{"compound": "monoclinic C6H4SBr2", "space_group": "P21/c, #14", "experiment": "volume = 14.62 Å³/atom (173 K, diffraction)", "method": "r2SCAN+rVV10", "V/N [Å3/atom]": 14}
{"compound": "CdI2-type SiS2", "space_group": "P-3m1", "experiment": "SiS2 (orthorhombic, Ibam): density = 2.02 g/cm³", "method": "HSE06+D3", "calculated minimum direct energy gap [eV]": 2.89, "density ρ [g cm⁻³]": 2.97, "energy above the lowest-energy combination of other phases [meV atom⁻¹]": 39}